Simulation summary

Compound  Symmetry  experimental value  Functional  Enthalpy of formation [eV per atom]
C15 Co$_{2}$Zr  Fd$\bar{3}$m  formation enthalpy = -107 kJ/mol (298 K, direct synthesis calorimetry)  MACE-MPA-0 (a learned potential that was trained on PBE), at its own relaxed structure and not DFT's  -0.31
Cr$_{2}$MgO$_{4}$  Cmcm  Cr2MgO4 (spinel, Fd-3m): formation enthalpy = -1777.8 kJ/mol (298 K)  vdW-DF2  -2.48
C15 HoPt$_{2}$  -  -  PET-OMat (a learned potential that was trained on PBE), at its own relaxed structure and not DFT's  -1.12
tetragonal AuCsI$_{3}$ perovskite  I4/mmm  -  revPBE+D3  -0.66
Cs$_{2}$MgSe$_{8}$Sn$_{3}$  P2$_{1}$2$_{1}$2$_{1}$  -  DFT-r2SCAN  -0.90
Li2Pd3B  P4332  -  r2SCAN+rVV10  -0.42
wurtzite BeO  P6$_{3}$mc  formation enthalpy = -609.6 kJ/mol (wurtzite, 298 K)  DFT-PBEsol  -2.81
IrSn$_{2}$  Fm$\bar{3}$m  -  rev-vdW-DF2  -0.26
CuNb$_{3}$O$_{8}$  P2$_{1}$/c  -  DFT (LDA)  -2.66
alpha-Mg3Bi2  P-3m1  formation enthalpy = -155 kJ/mol (La2O3 type (D5_2), 298 K)  rVV10  -0.19
Sc5Pb3  P63/mcm  formation enthalpy = -490.4 kJ/mol (high-temperature direct synthesis calorimetry)  DFT-r2SCAN  -0.60
A15 AlMo$_{3}$  -  -  HSEsol  -0.25
Ba2YbTaO6  Fm-3m  -  r2SCAN+D3  -3.43
B$_{2}$Fe$_{2}$O$_{5}$  P$\bar{1}$  -  PBE+U  -2.21
LiAl(PO4)(OH)  P-1  -  revPBE  -2.18
monoclinic MoO$_{2}$  -  formation enthalpy = -585.2 kJ/mol  PBE0  -1.92